{"formula": "fluorite-type barium fluoride", "case": "C2/m before relaxation", "measured": "highest zone-centre phonon = 240.9 cm⁻¹ (fluorite, single crystal, 300 K, Raman spectroscopy)", "xc": "r2SCAN", "remark": "without LO-TO splitting", "highest-frequency Γ mode without LO–TO splitting [cm^-1]": 244}
{"formula": "tetragonal V4CrFe", "sg": "P4/mmm", "case": "ε_biax = +2% in the (001) plane, all other strains zero", "xc": "PBEsol", "remark": "without LO-TO splitting", "highest-frequency Γ mode without LO–TO splitting [cm^-1]": 323}